Computed values

Calculations on rhombohedral K3SiF7 (R-3) with DFT-PBE yield a computed lowest direct bandgap of 5.66 eV.
Calculations on BaMgF4 (Cmc21) with hybrid DFT (HSE06) yield a computed lowest direct bandgap of 9.23 eV, a ρ of 4.45 g cm⁻³ and a decomposition energy (negative if stable) of 2 meV atom⁻¹. As measured, BaMgF4 (Cmc21) has an optical gap of 9.5 eV (absorption onset from transmission and excitation spectra) and a density of 4.5 g/cm³.
With r²SCAN+rVV10, we obtain for monoclinic MoLiCl4 (P2/c) a computed lowest direct bandgap of 2.29 eV.
With hybrid DFT (HSE06), we obtain for trigonal ordered K0.5Na0.5Si4 (P3m1) a computed lowest direct bandgap of 0.09 eV.
Calculations on hexagonal SnNaP (P63mc) with hybrid DFT (HSE06) yield a computed lowest direct bandgap of 1.74 eV.
Calculations on tetragonal TaAcMgRaO6 (P42/mmc) with hybrid DFT (HSE06) yield a computed lowest direct bandgap of 5.32 eV.
Calculations on rhombohedral Sn2HgPtLu2 (R3m) with hybrid DFT (HSE06) yield a computed lowest direct bandgap of 0.60 eV, a ρ of 11.11 g cm⁻³ and a decomposition energy (negative if stable) of -42 meV atom⁻¹.
Calculations on trigonal NbFe9O16 (P3m1) with r²SCAN+U yield a computed lowest direct bandgap of 2.02 eV.